Computed values

* Zr3ZnIn2 in P4/mmm, (110) face, slab thickness = 4.4 Å: DFT-LDA work function 4.0 eV
* MnB in Cmcm, (001) surface, 4.4 Å film: HSE06 hybrid DFT density of states within about 0.2 eV of the Fermi level 0.208 states/eV per atom, spin polarisation near the Fermi level 8.97 %, largest spin moment on one atom 3.485 μB
* Sr2Ti3O8 in C2/m, Ta_Ti center (site 2 of 2), 1/6 substitution: r2SCAN-L net spin moment of the cell 1 μB, largest spin moment on one atom 0.497 μB
* Ba2Ir2BGe2 in C2/m, Ge_B^{0} center, 28-atom supercell, referenced to the pure elements: rev-vdW-DF2 (remark: doubtful: it includes the strain energy of another functional's geometry) formation energy 0.9 eV
* Cu4O3 in I41/amd, Be_Cu center (4-fold site), 12.5% Be substitution: HSE06 hybrid DFT density of states within about 0.4 eV of the Fermi level 0.000 states/eV per atom, net spin moment of the cell 3 μB, largest spin moment on one atom 0.727 μB
* HfTi2Si2 in P4/mbm, (100) face, slab thickness = 3.4 Å: HSE12s (remark: doubtful: it includes the strain energy of another functional's geometry) surface energy 2.7 J/m²
* half-Heusler TiPtGe in F-43m, Sc_Pt center, 1/8 substitution: r2SCAN meta-GGA lattice constant a 6.017 Å, mean distance from the doped site to its 8 nearest neighbours 2.702 Å, change in volume per atom 3.416 %
* scheelite-type zirconium(IV) silicate, Cu_Si center, 1/4 substitution: OFR2 net spin moment of the cell 1 μB, largest spin moment on one atom 0.334 μB
* LiGaSi2O6 in C2/c: DFT (PBEsol) volume 10 Å³ per atom [expt.: volume = 10.12 Å³/atom (303 K, diffraction)]
* Ag2CdSiS2Se2 in C2, Te_Se center, 1/8 substitution: HSE12 calculated widest gap near the Fermi level 1.851 eV, calculated gap between filled and empty levels 1.851 eV
* La8Sb5Te in I-4, Pb_Sb center (site 2 of 2), 1/10 substitution: r2SCAN meta-GGA density of states within about 0.4 eV of the Fermi level 0.919 states/eV per atom
* Y2HfN3 in I4/mmm: r2SCAN+SOC density of states within about 0.4 eV of the Fermi level 0.175 states/eV per atom
* hexagonal WC in P-6m2: r2SCAN meta-GGA density of states within about 0.4 eV of the Fermi level 0.146 states/eV per atom
* Cd3Hg2S4Se in I-4m2, (100) face, slab thickness = 8.3 Å: r2SCAN meta-GGA electron affinity 4.5 eV
* TlNiGaF6 in P312, Tl_i^{0} center, supercell size: 27 atoms: HSE06 hybrid DFT calculated widest gap near the Fermi level 4.284 eV, calculated gap between filled and empty levels 0.000 eV, net spin moment of the cell 5 μB, largest spin moment on one atom 1.760 μB
* Ta2Ge in I4/mcm, N_i^{0} center, supercell size: 24 atoms: HSE06 hybrid DFT density of states within about 0.4 eV of the Fermi level 0.438 states/eV per atom